Computed values

orthorhombic Sr₂PdPtSn₆ in #38 | r²SCAN | lowest zone-centre optic mode frequency (negative when imaginary): 45.65 1/cm
Sc2In2AlN5 in R-3m | DFT-LDA | m_e*: 0.42 m_0
rhombohedral MgLa₂GeO₆ in #148, at a pressure of 10 GPa | HSE | computed lowest direct band-gap energy E_dir: 6.155 eV
rhombohedral RbLaO₂ in #166 | DFT-LDA | mean atomic volume: 18.7 Å3/atom [experiment: volume 19.82 Å³/atom (diffraction)]
hexagonal CsLuSe₂ in #194 | GGA-PBEsol (remark: without LO-TO splitting) | highest phonon wavenumber at q = 0 (without LO–TO splitting): 193 1/cm
monoclinic Sr₂CaSnTe₂Se₂ in #10, sheared by +2.4% between the [001] and [010] axes | N12 | relative permittivity ε_r (electronic contribution, averaged over directions): 7.714 | n_∞ (orientational average): 2.777
orthorhombic ordered Al₀.₂₅Ga₀.₇₅P₀.₅As₀.₂₅Sb₀.₂₅ in #25 | SCAN (remark: doubtful) | hole effective mass (harmonic mean over directions): 0.290 m_0
Sn7Ge6Pb3 in Pm | r2SCAN+rVV10 | mean atomic volume: 31.0 Å3/atom